{"formula": "Ti2ZrSb", "sg": "P42/mmc", "xc": "DFT-r2SCAN", "cell volume per atom [Å³ per atom]": 19.4}
{"formula": "CrScC2", "sg": "P63/mmc", "xc": "DFT-r2SCAN", "cell volume per atom [Å³ per atom]": 10.4}
{"formula": "PtRb2H3I3", "sg": "P31m", "xc": "r²SCAN+rVV10", "cell volume per atom [Å³ per atom]": 28.9}
{"formula": "RbNaBe2B2O6", "sg": "P-3m1", "xc": "DFT-HSE06", "cell volume per atom [Å³ per atom]": 12.8}
{"formula": "ScCa2AsS2", "sg": "I4/mmm", "xc": "DFT-r2SCAN", "cell volume per atom [Å³ per atom]": 22.1}
{"formula": "NaMo2S4", "sg": "P2/c", "xc": "DFT-r2SCAN", "cell volume per atom [Å³ per atom]": 18.5}
{"formula": "half-Heusler BiCuMg", "xc": "DFT-r2SCAN", "cell volume per atom [Å³ per atom]": 21.4}
{"formula": "nickel digermanide", "sg": "Cmce", "xc": "DFT-r2SCAN", "cell volume per atom [Å³ per atom]": 14.8}
{"formula": "aluminum orthophosphate", "sg": "Cmcm", "xc": "DFT-r2SCAN", "cell volume per atom [Å³ per atom]": 9.7, "measured": "AlPO4 (P3121): volume 12.89 Å³/atom (diffraction)"}
{"formula": "AlSBr", "sg": "Pca21", "xc": "r²SCAN+rVV10", "cell volume per atom [Å³ per atom]": 26.3}
{"formula": "CuPtY2", "sg": "Fm-3m", "xc": "DFT-r2SCAN", "cell volume per atom [Å³ per atom]": 20.9}
{"formula": "Zn2Ca3", "sg": "P4/mbm", "xc": "DFT-r2SCAN", "cell volume per atom [Å³ per atom]": 28.6}
{"formula": "ScCuBaSe3", "sg": "Cmcm", "xc": "DFT-r2SCAN", "cell volume per atom [Å³ per atom]": 24.1}
{"formula": "LaICl2", "sg": "P21/m", "xc": "r²SCAN+rVV10", "cell volume per atom [Å³ per atom]": 29.5}
{"formula": "LiSbN2", "sg": "Pmc21", "xc": "r²SCAN+rVV10", "cell volume per atom [Å³ per atom]": 12.8}
{"formula": "TcMoB2C", "sg": "P63mc", "xc": "DFT-r2SCAN", "cell volume per atom [Å³ per atom]": 9.6}
{"formula": "Au2CaSr4O8", "sg": "I4/mmm", "xc": "DFT-HSE06", "cell volume per atom [Å³ per atom]": 14.6}
{"formula": "LuSI", "sg": "R-3m", "xc": "vdW-DF-cx", "cell volume per atom [Å³ per atom]": 29.3}
{"formula": "TlCu4Te4", "sg": "C2/m", "xc": "r²SCAN+rVV10", "cell volume per atom [Å³ per atom]": 25.7}
{"formula": "cesium magnesium triiodide", "sg": "P63/mmc", "xc": "r²SCAN+rVV10", "cell volume per atom [Å³ per atom]": 40.1}
{"formula": "PbLaO2Cl", "sg": "I4mm", "xc": "DFT-r2SCAN", "cell volume per atom [Å³ per atom]": 21.1}
{"formula": "Al4Si2C5", "sg": "R-3m", "xc": "DFT-r2SCAN", "cell volume per atom [Å³ per atom]": 11.0}
{"formula": "Pd2Te4Se3", "sg": "P31m", "xc": "DFT (LDA)", "cell volume per atom [Å³ per atom]": 22.9}
{"formula": "FeHfNaH6", "sg": "F-43m", "xc": "DFT-r2SCAN", "cell volume per atom [Å³ per atom]": 7.5}